Calculated properties

HgO in P3221 (+4.5% biaxial strain in the (11-20) plane) was studied in BLYP+D3(BJ) (remark: without LO-TO splitting), where its highest Γ-point phonon frequency equals 568 1/cm.
Within PET-OMat-S (machine-learned potential), KRhSe2 in R3m, No. 160 (remark: without LO-TO splitting) is found to have a highest Γ-point phonon frequency of 223 1/cm.
YRhC2 in Amm2 (+2% uniaxial strain along [010], other dimensions held) was studied in PET-MAD-S 1.6 (machine-learned potential) (remark: without LO-TO splitting), where its highest Γ-point phonon frequency equals 1406 1/cm.
In3SbP3As in Amm2, No. 38 (on the lattice of In3GaP3As) was studied in MACE-MPA-0 (machine-learned potential) (remark: without LO-TO splitting), where its highest Γ-point phonon frequency equals 336 1/cm.
Within r2SCAN+D3(BJ), In2TeSe in Cm (remark: doubtful: it relaxed to a cell whose proportions differ from the given one's by over 8%; without LO-TO splitting) is found to have a highest Γ-point phonon frequency of 208 1/cm.
Cs4Li4Te3Se in I4mm, No. 107 was studied in DFT-r2SCAN (remark: without LO-TO splitting), where its highest Γ-point phonon frequency equals 319 1/cm.
When MoO2 (monoclinic, P21/c) is measured, the highest zone-centre phonon is 740 cm⁻¹ (film, Raman spectroscopy). rutile molybdenum dioxide was studied in DFT-PBEsol (remark: without LO-TO splitting), where its highest Γ-point phonon frequency equals 618 1/cm.
Within DFT-PBEsol, NbAuAl in P6_3/mmc, No. 194 (remark: without LO-TO splitting) is found to have a highest Γ-point phonon frequency of 332 1/cm.
Within WC, CuF3 in R-3c (remark: without LO-TO splitting) is found to have a highest Γ-point phonon frequency of 534 1/cm.
Ni5Al in Cmmm, No. 65 was studied in MACE-MPA-0 (machine-learned potential) (remark: without LO-TO splitting), where its highest Γ-point phonon frequency equals 299 1/cm.
HgGaCl4 in P-1, No. 2 was studied in DFT (LDA) (remark: without LO-TO splitting), where its highest Γ-point phonon frequency equals 396 1/cm.
BaSrFe2C6 in Fm-3m, No. 225 was studied in DFT-r2SCAN (remark: doubtful; without LO-TO splitting), where its highest Γ-point phonon frequency equals 533 1/cm.